At the r²SCAN level, Ag3TiF7 [Cm] shows an average volume per atom of 13.5 A^3/atom.

According to r²SCAN, Te [P3121] (-1% uniaxial strain along [0001]) has an average volume per atom of 36.6 A^3/atom. When unstrained Te (P3121) is measured, the volume is 34.00 Å³/atom (diffraction).

According to rev-vdW-DF2, Hf3SeS4Te [P1] has an average volume per atom of 24.6 A^3/atom.

According to r2SCAN+D4, CaBa2Na3P2Sb [No. 38] has an average volume per atom of 28.2 A^3/atom.

At the optPBE-vdW level, Ba2SrTl3S3Cl3 [Cm] shows an average volume per atom of 33.9 A^3/atom.

At the PET-OMat-S (machine-learned potential) level, Al3NiTa2 [No. 194] (P = 20 GPa) shows an average volume per atom of 13.4 A^3/atom.

According to r2SCAN+D3(BJ)-ATM, BiYNa2Te2Se2 [No. 10] has an average volume per atom of 29.0 A^3/atom.

At the LDA level, delafossite CoPdO2 [No. 166] (-1.2% isotropic strain within the (0001) plane) shows an average volume per atom of 9.7 A^3/atom.

At the r2SCAN+D3(BJ) level, ordered SnS1.5Te0.5 [No. 164] (-0.5% isotropic strain within the (0001) plane) shows an average volume per atom of 25.5 A^3/atom.

According to OFR2, MoRbSeO6 [No. 149] has an average volume per atom of 15.7 A^3/atom.

According to r²SCAN, MgSe [No. 136] (-0.8% isotropic strain within the (100) plane) has an average volume per atom of 27.3 A^3/atom.

At the rev-vdW-DF2 level, TiTaSi2 [No. 38] shows an average volume per atom of 15.0 A^3/atom.

At the r2SCAN+D3(BJ) level, C2F6O3 [P-1] shows an average volume per atom of 12.2 A^3/atom. In experiments on C2F6O3 (P-1), the volume is 12.73 Å³/atom (diffraction).

According to rev-vdW-DF2, Ti2MoGa [P4/mmm] has an average volume per atom of 15.6 A^3/atom.

At the r2SCAN+SOC level, Zr3Zn2In [P4/mmm] shows an average volume per atom of 19.5 A^3/atom.

At the r²SCAN level, ordered Mg0.5Zn0.5S [No. 33] (+0.5% isotropic strain within the (001) plane) shows an average volume per atom of 21.3 A^3/atom.

According to PBEsol, SnAl2BaO6 [No. 148] has an average volume per atom of 14.2 A^3/atom.

At the SOGGA level, Ir2ZrCa [No. 123] shows an average volume per atom of 18.2 A^3/atom.

According to SevenNet-0 (machine-learned potential), LiCO3 [R-3c] has an average volume per atom of 10.7 A^3/atom.

At the PBEsol level, Sn2SiGe2 [R3m] (at 8 GPa) shows an average volume per atom of 23.9 A^3/atom.

According to PET-OMat-S+D3(BJ) (machine-learned potential), 2H-CuScO2 (uniaxially strained by -1% along [0001]) has an average volume per atom of 12.7 A^3/atom. Experimentally, unstrained CuScO2 (P63/mmc) has a volume of 12.77 Å³/atom (100 K, diffraction).

At the PET-MAD-S 1.6 (machine-learned potential) level, NbSbP2O10 [No. 99] (-1.6% isotropic strain within the (001) plane) shows an average volume per atom of 11.4 A^3/atom.

At the r2SCAN+rVV10 level, MoVSSe3 [No. 156] shows an average volume per atom of 19.9 A^3/atom.

According to HSE06, antiperovskite Sr3SnO [Pm-3m] has an average volume per atom of 27.4 A^3/atom.

At the BEEF-vdW level, Y4AsP2Se [No. 10] (-0.75% isotropic strain within the (001) plane) shows an average volume per atom of 23.4 A^3/atom.

According to PET-OMAD-S (machine-learned potential), ordered AlAs0.6Sb0.4 [No. 160] has an average volume per atom of 25.3 A^3/atom.

At the PET-OMat-S+D3(BJ) (machine-learned potential) level, Ga4In3P7 [No. 160] shows an average volume per atom of 22.5 A^3/atom.

According to PET-MAD-S 1.6 (machine-learned potential), Pt3Mo5 [No. 65] has an average volume per atom of 15.2 A^3/atom.

According to r²SCAN, Mg2SrP2 [No. 139] has an average volume per atom of 22.6 A^3/atom.

According to PBEsol, WTa4C2N3 [No. 156] has an average volume per atom of 10.7 A^3/atom.

According to rMS-RPBEl, InCdPSe [No. 160] has an average volume per atom of 27.8 A^3/atom.

At the PET-OMat-S (machine-learned potential) level, MgHg4STe4 [Imm2] shows an average volume per atom of 34.0 A^3/atom.